Crystal  Space group  System  lab value  Functional  Calculated electronic band gap [eV]
monoclinic Zn<sub>2</sub>TeO<sub>5</sub>  C2/c, #15  -  -  HSE  3.20
CsTlHg2Se4  I-42m  no spin  -  HSE  0.00
monoclinic (C<sub>2</sub>H<sub>10</sub>N<sub>2</sub>)Br<sub>2</sub>  C2/m, #12  -  -  r²SCAN+D4  5.18
Mg6Ge2Si  Immm  -  -  DD-r²SCANH with spin-orbit coupling  0.64
tetragonal silver orthovanadate  I-42m, #121  -  -  HSE  1.99
CaLaMgTaO6  Pc  -  -  r²SCANh  5.67
monoclinic Ba<sub>2</sub>Cu<sub>3</sub>VS<sub>6</sub>  C2/c, #15  -  -  HSE  1.54
tetragonal AgIn<sub>2</sub>AsTe<sub>2</sub>  I-4m2, #119  -  -  HSE  0.49
trigonal germanium diselenide  P-3m1, #164  -  GeSe2 (P21/c): band gap = 2.74 eV (at an unstated temperature)  optB88-vdW  0.00
orthorhombic Ti<sub>3</sub>W<sub>2</sub>MoB<sub>4</sub>  Amm2, #38  -  -  r²SCAN  0.00
Cs2SbBr5  I4mm  -  -  r²SCANh  3.44
tetragonal LiGdSn<sub>2</sub>  P4/mmm, #123  -  -  r²SCAN  0.00